trigonal Sn3V2S8Se2 in P3m1 (-3% biaxial strain in the (0001) plane) was studied in PBE+D3(BJ), where its cell parameter a equals 3.451 Å, its c equals 29.11 Å, its mass per unit volume equals 4.825 g/cm3, its mean NN distance equals 2.492 Å, its minimum distance from Sn to its nearest neighbors equals 2.523 Å and its maximum first-shell Sn–neighbour separation r_max equals 2.649 Å.

trigonal InNa2ClBr2 in P3m1 was studied in DFT (PBE), where its ΔE_f equals -1.39 eV per atom.

WC-type TaC in P-6m2 was studied in DFT (PBEsol), where its volume per atom equals 11.3 A^3/atom. In experiments on TaC (Fm-3m), the volume is 11.04 Å³/atom (diffraction).

Within PET-OMat-S+D3(BJ) (machine-learned potential), spinel cobalt rhodite is found to have a volume per atom of 11.1 A^3/atom.

Within DFT (PBE), tetragonal Sn3Zn2HgP6 in P-4m2 (-2% biaxial strain in the (110) plane) is found to have a volume per atom of 23.7 A^3/atom.

orthorhombic MoWSTe3 in Imm2 (-3% biaxial strain in the (010) plane) was studied in rev-vdW-DF2, where its cell parameter a equals 3.348 Å, its b lattice parameter equals 28.19 Å, its c equals 5.796 Å, its mass per unit volume equals 8.434 g/cm3, its mean NN distance equals 2.615 Å and its minimum distance from W to its nearest neighbors equals 2.714 Å.

Within HSE06@PBE, double perovskite AlSr2SbO6 (at 20 GPa) is found to have a calculated energy band gap of 4.92 eV.

orthorhombic niobium(V) oxide in Cmmm (+2% uniaxial strain along [001]) was studied in HSE06@PBE, where its calculated lowest direct band-gap energy E_dir equals 3.889 eV. In the lab, unstrained Nb2O5 (orthorhombic, Pbam) shows a band gap of 3.5 eV.

monoclinic Al4P2AsSb in Cm (-3% uniaxial strain along [010]) was studied in DFT (PBE), where its maximum first-shell Sb–neighbour separation r_max equals 2.656 Å and its ⟨ε_⊥⟩ equals 0.711 %.

tetragonal Ni2Fe in I4/mmm (on the lattice of PtNi2) was studied in DFT (PBE), where its density of states within about 0.2 eV of the Fermi energy equals 0.903 states/eV per atom, its mean carrier speed at the Fermi energy equals 3.345 10⁵ m/s, its spin polarization near the Fermi level equals -59.07 % and its maximum site-projected spin moment equals 2.809 μB.

trigonal AlCo2Si2 in P-3m1 (+2.25% shear strain between [11-20] and [0001]) was studied in MACE-MPA-0 (machine-learned potential), where its total energy per atom referenced to zero strain equals 1.412 meV/atom and its stress in shear equals 1.619 GPa.

rhombohedral ZnMgO2 in R3m (+3% biaxial strain in the (0001) plane) was studied in DFT (PBE), where its lattice strain perpendicular to the (0001) planes equals -1.993 %.